Calculated properties

| Crystal | Space group | Method | Remark | Result | experiment |
|---|---|---|---|---|---|
| InBr | Cmcm | AM05 | - | cell volume per atom 32 Å³ per atom | volume = 32.67 Å³/atom (diffraction) |
| inverse spinel magnesium indium sulfide | Imma, orthorhombic | DFT-LDA | in the model cell's axes, which needn't be the real crystal's | stiffness matrix element C11 130 GPa; stiffness matrix element C12 42.3 GPa; stiffness matrix element C13 67.0 GPa; stiffness matrix element C33 98.0 GPa; stiffness matrix element C44 39.5 GPa; stiffness matrix element C66 15.5 GPa | - |
| antifluorite magnesium stannide | - | vdW-DF-cx | - | lattice parameter along the a axis 6.768 Å | a = 6.765 Å (antifluorite, 298 K) |
| Cu3N (copper nitride) | Pm-3m, cubic | r2SCAN+D4 | - | ΔEf 0.3 eV per atom | formation enthalpy = 17.7 kcal/mol |
| U3Si | I4/mcm | vdW-DF-cx | - | spin moment of uranium 0.00 μB | - |
| AlInP2 | I-42d, tetragonal | DFT (PBE) | - | lattice parameter along the a axis 5.730 Å; lattice constant c 11.406 Å | - |
| theta-Al13Fe4 | C2/m, monoclinic | BEEF-vdW | - | longitudinal sound speed 7.63 km s⁻¹; vT 4.46 km s⁻¹; Debye characteristic temperature 605 K | - |
| BeAl2O4 (beryllium aluminate) | Pnma, orthorhombic | revPBE+D3 | - | electronic part of the relative permittivity (εel) 3.15 | - |
| half-Heusler BiPdLa | - | vdW-DF-cx | - | polycrystalline shear modulus G 35.6 GPa; isotropic Young's modulus 92.9 GPa; isotropic Poisson ratio ν 0.306; stiffness matrix element C11 140 GPa; stiffness matrix element C12 49.4 GPa; stiffness matrix element C13 49.4 GPa | Young's modulus = 83 GPa (half-Heusler, polycrystal, spark plasma sintered, PEM) |
| CaTiSiO5 | C2/c | revPBE | - | polycrystalline shear modulus G 69.8 GPa; isotropic Young's modulus 174 GPa; isotropic Poisson ratio ν 0.246; stiffness matrix element C11 157 GPa; stiffness matrix element C12 70.0 GPa; stiffness matrix element C13 55.6 GPa | - |
| FeOCl (iron oxychloride) | Pmmn, orthorhombic | optB88-vdW | - | stiffness matrix element C33 35.0 GPa; stiffness matrix element C44 12.6 GPa; stiffness matrix element C66 46.5 GPa | - |
| Cr | Im-3m | HSE06+D3 | - | Debye characteristic temperature 600 K | Debye temperature = 630 K (low-temperature value) |